{"compound": "BaMnRuP2(100) slab", "space_group": "I-4m2", "system": "3.9 Å film", "method": "r²SCAN", "calculated energy gap [eV]": 0.00}
{"compound": "Ru2Co3(100) slab", "space_group": "C2/m", "system": "10.9 Å film", "method": "LDA", "DOS within ~0.2 eV of EF [states/eV per atom]": 1.755, "spin polarization near EF [%]": -11.65, "largest single-site spin moment (m_max) [μB]": 1.403}
{"compound": "TiAgCuAl(110) slab", "space_group": "P4mm", "system": "6.0 Å film", "method": "LDA", "E_vac − EF [eV]": 4.19}
{"compound": "HfZrS2Se2", "space_group": "C2/m", "system": "sheet, 1 layer", "method": "rVV10", "calculated minimum direct energy gap [eV]": 0.839}
{"compound": "Sr3PtPd8", "space_group": "C2/m", "method": "r²SCAN", "a-axis length [angstrom]": 9.475, "lattice parameter b [angstrom]": 5.471, "lattice parameter c [angstrom]": 9.477}
{"compound": "Ca2Rh4AlSi3", "space_group": "C222", "system": "substitutional In impurity at the Si site (In_Si) (4-fold site), 1 in 9", "method": "HSE06", "DOS within ~0.4 eV of EF [states/eV per atom]": 0.324}
{"compound": "Mn2O3", "space_group": "Ia-3", "system": "neutral O vacancy, 40-atom cell, O-rich", "method": "HSE06", "remark": "doubtful: it includes the strain energy of another functional's geometry", "E_form [eV]": 2.20}
{"compound": "CaNi2SiAs", "space_group": "I4mm", "system": "neutral As on the Ni site (As_Ni), 25-atom cell", "method": "r²SCAN", "DOS within ~0.4 eV of EF [states/eV per atom]": 0.485}
{"compound": "VIr2(001) slab", "space_group": "I41/amd", "system": "5.8 Å film", "method": "r2SCAN+D3(BJ)-ATM", "E_vac − EF [eV]": 5.10}
{"compound": "VSnS2Se2", "space_group": "P2/m", "system": "two-dimensional (2D) nanosheet, 2 layers", "method": "vdW-DF-C09", "remark": "doubtful: the cells may differ in a second way, such as a distortion that only some of them made, so their differences needn't come from the stated change", "DOS within ~0.2 eV of EF [states/eV per atom]": 0.517, "spin polarization near EF [%]": 37.66, "largest single-site spin moment (m_max) [μB]": 0.748}
{"compound": "Ca4IrCu", "space_group": "C2/c", "method": "HISS", "calculated energy gap [eV]": 0.00}
{"compound": "ScPtSn", "space_group": "F-43m", "system": "(110) surface, 4.5 Å film", "method": "PBEsol", "DOS within ~0.2 eV of EF [states/eV per atom]": 1.244}
{"compound": "Li2NbO3", "space_group": "C2/m", "system": "substitutional Cd impurity at the Li site (Cd_Li) (site 3 of 3), 1 in 12", "method": "LDA", "remark": "doubtful: it includes the strain energy of another functional's geometry", "energy of substitution [eV]": 4.12}
{"compound": "Ti2TaGe(110) slab", "space_group": "P4/mmm", "system": "11.7 Å film", "method": "r²SCAN", "DOS within ~0.2 eV of EF [states/eV per atom]": 0.887}
{"compound": "VCr", "space_group": "Cmmm", "system": "(010) surface, 8.3 Å film", "method": "r2SCAN+rVV10", "remark": "doubtful: it includes the strain energy of another functional's geometry", "γ_surf [J/m²]": 3.24}
{"compound": "Nb5Mo4Fe(101) slab", "space_group": "P4/mmm", "system": "9.3 Å film", "method": "HSE06", "remark": "doubtful: it includes the strain energy of another functional's geometry", "γ_surf [J/m²]": 3.26}
{"compound": "copper bismuthate", "space_group": "I4/mmm", "method": "LDA", "DOS within ~0.2 eV of EF [states/eV per atom]": 0.353}
{"compound": "Co2FeSi", "space_group": "Fm-3m", "method": "GAM", "DOS within ~0.4 eV of EF [states/eV per atom]": 0.634, "spin polarization near EF [%]": -51.68, "largest single-site spin moment (m_max) [μB]": 2.976, "lab value": "ordered moment = 2.6 μB (L2_1 full Heusler, for Fe, 300 K, XMCD at L2)"}
{"compound": "Mg9In2Al", "space_group": "P4/mmm", "system": "neutral Mg vacancy (site 1 of 4), 48-atom cell, from the pure elements", "method": "PBEsol", "E_form [eV]": 0.89}
{"compound": "Zn2ZrGe2(001) slab", "space_group": "Cmcm", "system": "3.8 Å film", "method": "r2SCAN+SOC", "E_vac − EF [eV]": 4.40}
{"compound": "Co3AuSn2", "system": "slab cut parallel to the (10-10) plane, about 11 Å thick (on the ordered crystal's own axes)", "method": "PBEsol", "E_vac − EF [eV]": 4.60}
{"compound": "CsNaZnS2", "system": "slab cut parallel to the (001) plane, about 8 Å thick (on the ordered crystal's own axes), with Se for the outermost S", "method": "HSE06", "electron affinity [eV]": 2.19}
{"compound": "Pt3SeTe5", "space_group": "P31m", "system": "(10-10) surface, 12.1 Å film", "method": "PBEsol", "E_vac − EF [eV]": 4.86}
{"compound": "Ga5AlN3Sb3(010) slab", "space_group": "Cm", "system": "16.7 Å film", "method": "HSE06", "IP [eV]": 4.98}
{"compound": "V4MnAl", "space_group": "P4/mmm", "system": "(110) surface, 8.4 Å film", "method": "r²SCAN", "average nearest-neighbour interatomic distance [angstrom]": 2.417, "slab thickness between the outermost nuclei [angstrom]": 7.089, "minimum distance between any two atoms [angstrom]": 2.314}
{"compound": "MgHf2O5", "space_group": "Cmcm", "system": "(001) surface, 15.5 Å film", "method": "PBEsol", "IP [eV]": 5.44}
{"compound": "Zn2SiGeP3Sb", "space_group": "P1", "method": "r²SCAN", "remark": "doubtful", "average electron effective mass [m_e]": 0.38}
{"compound": "MgCd2Zn2Se5(11-20) slab", "space_group": "R3m", "system": "4.1 Å film", "method": "HSE06", "calculated minimum direct energy gap [eV]": 3.175}
{"compound": "BaAlSnH", "space_group": "P3m1", "system": "(11-20) surface, 11.4 Å film", "method": "PBEsol", "electron affinity [eV]": 3.57}
{"compound": "Hf2MoZn2", "space_group": "Cmmm", "method": "r²SCAN", "DOS within ~0.4 eV of EF [states/eV per atom]": 0.700}
{"compound": "Ca3Tl4Al2", "space_group": "C2/m", "method": "r²SCAN", "E_f [eV per atom]": -0.31}
{"compound": "rock-salt tin(II) selenide", "system": "substitutional Pb impurity at the Sn site (Pb_Sn), 1 in 16", "method": "HSE06", "calculated energy separation between the highest filled and lowest empty states [eV]": 0.000}